First-principles data

Within DFT-HSE06, CuInSiS4 in I-4 is found to have a calculated min. direct gap of 2.87 eV and a bandgap calculated with spin–orbit coupling (SOC) of 2.86 eV.
Na₂Li₂Cu₆Mg₂As₄S₁₃ in I222 was studied in DFT-HSE06, where its calculated min. direct gap equals 2.43 eV, its ρ_calc equals 3.23 g/cm^3 and its energy relative to competing phases equals 27 meV atom⁻¹.
CaLuAlO₄ in Pnma was studied in DFT-HSE06, where its calculated min. direct gap equals 5.78 eV, its ρ_calc equals 5.46 g/cm^3 and its energy relative to competing phases equals -2 meV atom⁻¹.
Within DFT-HSE06, (NH₄)₃KSn₄F₁₂ in R3 is found to have a calculated min. direct gap of 4.86 eV and a bandgap calculated with spin–orbit coupling (SOC) of 4.85 eV.
Within DFT-HSE06, TlHfO(AsO₄) in Pna2₁ is found to have a calculated min. direct gap of 5.19 eV and a bandgap calculated with spin–orbit coupling (SOC) of 4.95 eV.
Within HSE06+D3, Cs2LiCuTe2 in Pccm is found to have a calculated min. direct gap of 2.10 eV, a bandgap calculated with spin–orbit coupling (SOC) of 1.76 eV, a ρ_calc of 5.37 g/cm^3 and an energy relative to competing phases of 30 meV atom⁻¹.
Within DFT-HSE06, chromium tantalate in I4₁md is found to have a calculated min. direct gap of 4.03 eV and a bandgap calculated with spin–orbit coupling (SOC) of 3.99 eV. When CrTaO4 (alloy, P42/mnm) is measured, the band gap is 2.82 eV (UV-vis diffuse reflectance).
ordered InAs₀.₅P₀.₅ in I-42d was studied in DFT-HSE06, where its calculated min. direct gap equals 0.84 eV, its bandgap calculated with spin–orbit coupling (SOC) equals 0.76 eV, its ρ_calc equals 5.15 g/cm^3 and its energy relative to competing phases equals 4 meV atom⁻¹.
Cs4Li2SiAs2Te2 in P2/c was studied in DFT-HSE06, where its calculated min. direct gap equals 2.07 eV and its bandgap calculated with spin–orbit coupling (SOC) equals 1.76 eV.
PbInTeI in C2/m was studied in rev-vdW-DF2, where its calculated min. direct gap equals 0.59 eV.
ZnAlAsS in Pca2₁ was studied in DFT-HSE06, where its calculated min. direct gap equals 2.99 eV and its bandgap calculated with spin–orbit coupling (SOC) equals 2.91 eV.
Gd₈O₁₁(O₂) in P2/m was studied in DFT-HSE06, where its calculated min. direct gap equals 5.06 eV.
Within DFT-HSE06, CaPd₃Ti₄O₁₂ in Im-3 is found to have a calculated min. direct gap of 2.14 eV.
Within DFT-HSE06, tantalum pentoxide in P6₃/mmc is found to have a calculated min. direct gap of 4.53 eV, a bandgap calculated with spin–orbit coupling (SOC) of 4.35 eV, a ρ_calc of 7.33 g/cm^3 and an energy relative to competing phases of 30 meV atom⁻¹. Experimentally, Ta2O5 (Amm2) has a band gap of 4.0 eV (powder, diffuse reflectance). Experimentally, Ta2O5 (orthorhombic) has a density of 8.02 g/cm³ (theoretical density). Experimentally, Ta2O5 (phase not stated) has a band gap of 4.0 eV (approximate).
Within DFT-HSE06, silicon disulfide in Ibam is found to have a calculated min. direct gap of 4.66 eV, a ρ_calc of 1.60 g/cm^3 and an energy relative to competing phases of -443 meV atom⁻¹. Measurements on SiS2 (orthorhombic, Ibam) find a density of 2.02 g/cm³.
SrPdO₃ in Cmcm was studied in DFT-HSE06, where its calculated min. direct gap equals 2.13 eV.
Within DFT-HSE06, bismuth tungstate in P2₁2₁2₁ is found to have a calculated min. direct gap of 3.74 eV, a ρ_calc of 8.84 g/cm^3 and an energy relative to competing phases of 57 meV atom⁻¹. Experimentally, Bi2WO6 (Pca21) has a density of 9.5 g/cm³.
Within DFT-HSE06, Lu₃ScO₆ in R-3 is found to have a calculated min. direct gap of 6.11 eV.
BaB2O4 in R-3 was studied in DFT-HSE06, where its calculated min. direct gap equals 6.41 eV.
TiSnO₃ in R3m was studied in DFT-HSE06, where its calculated min. direct gap equals 2.82 eV.
Within DFT-HSE06, ZnBeSe₂ in Pmc2₁ is found to have a calculated min. direct gap of 3.52 eV and a bandgap calculated with spin–orbit coupling (SOC) of 3.42 eV.
Ag₃Sn₂Si₃P₆ in I-43m was studied in DFT-HSE06, where its calculated min. direct gap equals 0.51 eV.
GaAl3As4 in P63mc was studied in DFT-HSE06, where its calculated min. direct gap equals 1.87 eV, its ρ_calc equals 4.07 g/cm^3 and its energy relative to competing phases equals 9 meV atom⁻¹. When Ga0.25Al0.75As (alloy, F-43m) is measured, the smallest direct gap is 2.42 eV (300 K, Schottky barrier photoresponse).
Within r2SCAN+rVV10, TlInP₂ in I-42d is found to have a calculated min. direct gap of 0.11 eV.